DFT results

Compound  Space group  experiment  Theory  E_f [eV per atom]
Cs8Hf2Zr2Ti11GeO35Te  P1  -  r2SCAN  -3.02
LiPr4AgO8  Cmmm  -  r2SCAN  -2.86
Ag3Mg2TaO6  C2/m  -  r2SCAN  -2.03
cubic FeRuSiTi  F-43m  -  r2SCAN  -0.71
Ti2Ge3As  Cmcm  -  r2SCAN  -0.50
monoclinic O25Ti12  Cm  -  r2SCAN  -3.20
orthorhombic AlIPo  Pmn21  -  r²SCAN+rVV10  -0.51
NaMgZnBeScSe5  Pm  -  HSEsol  -1.33
monoclinic O5SbTa  Cc  -  r²SCAN+rVV10  -2.33
orthorhombic Cu3NiO6  Cmmm  -  r2SCAN  -0.64
La3CNCl2  R3m  -  r²SCAN+rVV10  -1.63
rhombohedral Ag2As4NaSi6Y7  R3m  -  r2SCAN  -0.98
hexagonal CoSi2Y  P63/mmc  -  r2SCAN  -0.77
orthorhombic Ni3Si2  Pmma  Ni3Si2 (Cmc21): formation enthalpy -55.5 kcal/mol (298 K)  r2SCAN  -0.46
rhombohedral Ca2MgPd13Si2  R3m  -  r2SCAN  -0.57
titanite-type CaSi2O5  C2/c  CaSi2O5 (P-1): formation enthalpy -2483 kJ/mol, or -3.217 eV per atom (by high-temperature oxide melt calorimetry)  r2SCAN  -3.12
hexagonal C3Sb2Ti4  P63/mmc  -  r²SCAN+rVV10  -0.82
cubic Cr2Mo  Fd-3m  -  r2SCAN  0.30
tetragonal AlHO4Sr3  I4/mcm  -  r2SCAN  -2.76
monoclinic Mo35N19W  Cm  -  r2SCAN  -0.35
triclinic La3LiO12Sb2SrZn  P1  -  r2SCAN  -2.71
AgAlSeS  Pna21  -  r²SCAN+rVV10  -0.81
NaBiTeS  P4/nmm  -  r²SCAN+rVV10  -0.61
TaPd2Pt  I4/mmm  -  r2SCAN  -0.59